Computed values

With HSE06+D3(BJ), we obtain for Hf2TaNbS4Se4 (C2/m) a D(E) averaged from about 0.4 eV below to about 0.4 eV above EF of 0.311 states/eV per atom.
With HSE12s, we obtain for diyttrium carbide electride (-0.8% biaxial strain in the (0001) plane) a D(E) averaged from about 0.2 eV below to about 0.2 eV above EF of 0.634 states/eV per atom, a Fermi-surface average of vF of 2.423 10⁵ m/s, a strain-induced change in total energy of 1.924 meV atom⁻¹ and an avg. in-plane stress (+ = tension) of -1.664 GPa.
Calculations on Ag₂InO₄Sc (P-3m1, no. 164) with PET-OMAD-S+D3(BJ) (machine-learned potential) yield a frequency of the lowest Γ-point optical mode (negative values denote imaginary frequencies) of 14.25 1/cm, an average κL at 300 K of 12.16 W/mK, a lattice contribution to the thermal conductivity normal to the c axis at 300 K of 12.89 W/mK, a lattice thermal conductivity parallel to c (300 K) of 10.70 W/mK and a directionally averaged lattice thermal conductivity at 300 K without isotope scattering of 12.20 W/mK.
Calculations on Ba₂PbSSe₃Sn (Pm, no. 6) with PET-OMat-S (machine-learned potential) yield a frequency of the lowest Γ-point optical mode (negative values denote imaginary frequencies) of 27.38 1/cm.
Calculations on HfN₄V₃ (Pmm2, no. 25) with HSE (remark: doubtful: it includes the strain energy of another functional's geometry) yield an E_f of -1.2 eV atom⁻¹.
With r²SCAN, we obtain for Al₅As₇In₂ (R3m, no. 160) a hole effective mass mh* harmonically averaged over directions of 0.241 m₀.
With r²SCAN, we obtain for Mg₂STe₃Zn₂ (Cm, no. 8) a mean atomic volume of 28 Å3/atom.
With HSE, we obtain for ordered Sr₀.₅Ca₀.₅Al (Amm2, no. 38) a mean atomic volume of 30 Å3/atom.
Calculations on CoGeNiSi (Pmc2₁, no. 26) (on the lattice of PdNiGeSi) with HISS yield a theoretical E_gap of 0.0 eV.
Calculations on I₅In₄K (I4/m, no. 87) with GGA-PBEsol yield a hole effective mass mh* harmonically averaged over directions of 0.414 m₀, a VRH shear modulus G of 6.64 GPa, an E_VRH of 17.61 GPa, an elastic modulus C11 of 36.82 GPa and an elastic modulus C12 of 9.95 GPa.
With PBEsol+SOC, we obtain for Ta2Si (I4/mcm) (-1.5% biaxial strain in the (001) plane) a D(E) averaged from about 0.2 eV below to about 0.2 eV above EF of 0.414 states/eV per atom.
With N12, we obtain for AlBi₂O₆Sc (R3, no. 146) (+1.5% biaxial strain in the (0001) plane) a theoretical smallest valence-to-conduction band gap at the same k-point of 3.190 eV.
Calculations on Al₄Au₃Ca₂Pt₃ (Cmmm, no. 65) with HSE (remark: doubtful) yield a D(E) averaged from about 0.4 eV below to about 0.4 eV above EF of 0.377 states/eV per atom.
Calculations on MoNi₂Pt (I-4m2, no. 119) with r²SCAN yield an E_f of -0.2 eV atom⁻¹.
Calculations on Sr3AsClBr2 (P4/mmm) with r²SCAN yield a lattice parameter a of 6.165 angstrom, a c-axis lattice parameter of 6.272 angstrom, a crystal density of 3.712 g cm⁻³ and an average nearest-neighbor distance ⟨dNN⟩ of 3.083 angstrom.
Calculations on BeHg₂Se₅Zn₂ (I-4m2, no. 119) with GGA-PBEsol (remark: without LO-TO splitting) yield a maximum zone-center phonon frequency (no LO-TO splitting) of 469 1/cm.
Calculations on MnIn (P4/mmm) with LDA yield a mean atomic volume of 15 Å3/atom.
With HSE, we obtain for Mg₃O₄V (P2/c, no. 13) (-2.4% biaxial strain in the (100) plane) a d_max from Mg to its first coordination shell of 2.103 angstrom and a strain perpendicular to the (100) plane of 1.230 %.
Calculations on CdI2-type palladium ditelluride (-0.75% uniaxial strain along [0001]) with TM yield a D(E) averaged from about 0.2 eV below to about 0.2 eV above EF of 0.484 states/eV per atom, a Fermi-surface average of vF of 6.501 10⁵ m/s, a strain-induced change in total energy of 0.225 meV atom⁻¹ and a uniaxial stress σ (positive in tension) of -0.331 GPa.
Calculations on aluminum arsenate (P3₁21, no. 152) (+1.5% biaxial strain in the (0001) plane) with GGA-PBEsol yield a strain-induced change in total energy of 1.138 meV atom⁻¹ and an avg. in-plane stress (+ = tension) of 0.852 GPa.
Calculations on LiRuZn₂ (Fm-3m, no. 225) with HSE yield a bulk modulus B of 115 GPa.
With rVV10, we obtain for As₂SSe₂ (C2/m, no. 12) a hole effective mass mh* harmonically averaged over directions of 0.429 m₀, a VRH shear modulus G of 20.06 GPa, an E_VRH of 48.91 GPa and a Poisson's ratio (Voigt–Reuss–Hill average) of 0.219.
Calculations on Co₂LuY (Pm, no. 6) with MS-B86bl yield a D(E) averaged from about 0.4 eV below to about 0.4 eV above EF of 1.082 states/eV per atom.
With GGA-PBEsol, we obtain for cubic potassium tantalate (started as Pm-3m) a mean atomic volume of 13 Å3/atom. In experiments on it, the volume is 12.69 Å³/atom (298 K, diffraction).